tin zinc oxide Sn₂ZnO₃ (P2₁/m), 2D form, number of layers: 2 / PBE+D3 / ionization energy 4.80 eV
ordered YTa₀.₅Nb₀.₅O₄ (C2), neutral Y vacancy (VY) (site 1 of 2), supercell size: 24 atoms / PBEsol (remark: doubtful) / total spin magnetic moment of the cell 3 μ_B / maximum spin magnetic moment on a single atom 0.524 μ_B
rhombohedral BiFeO3 (R3c) / RPBE / maximum spin magnetic moment on a single atom 3.800 μ_B; vs measured: ordered moment = 3.7 μB (perovskite, for Fe, neutron diffraction)
In₃Se₂S (Cm), 2D form, 1 layer thick / PET-OMAD-S+D3(BJ) (machine-learned potential) / cleaving energy 0.48 J/m^2
intermetallic Co₃Cu (Pm3̄m), (1 1 1) facet, 8.2 Å thick layer / PW91 / maximum spin magnetic moment on a single atom 1.802 μ_B
Ti₄CN₃ (Pmmm), O-for-N substitution (ON) (site 2 of 2), 16.7% O doping / PBEsol+U / average DOS within approximately ±0.4 eV of the Fermi level 0.361 states/eV per atom
carobbiite (KF) / r2SCAN (remark: doubtful: it includes the strain energy of another functional's geometry) / enthalpy of formation -2.94 eV per atom; vs measured: formation enthalpy = -568.5 kJ/mol (298 K, NIST-JANAF thermochemical tables)
platinum palladium germanide PtPdGe₂ (Pmc2₁) / r2SCAN (remark: doubtful: it includes the strain energy of another functional's geometry) / enthalpy of formation -0.46 eV per atom
PtNi5 (Pmmm) / EAM (force field) / V/N 11.3 Å^3/atom
ordered Ga₀.₅Al₀.₅N (P3m1), (112̄0) facet, 6.3 Å thick layer / PBE / average distance from each atom to its closest neighbor 1.857 Å / slab thickness d between the centres of the outermost atoms 4.900 Å / separation of the closest pair of atoms 1.785 Å
B3 AlP / WC / v_L (polycrystal) 7.901 km/s / polycrystalline transverse sound velocity 4.429 km/s / Debye temperature Θ_D from the average sound velocity 534.1 K; vs measured: Debye temperature = 687 K (300 K)
titanium gallium oxide TiGaO₃ (R3c) / MACE-MPA-0 (machine-learned potential) / enthalpy of formation -2.42 eV per atom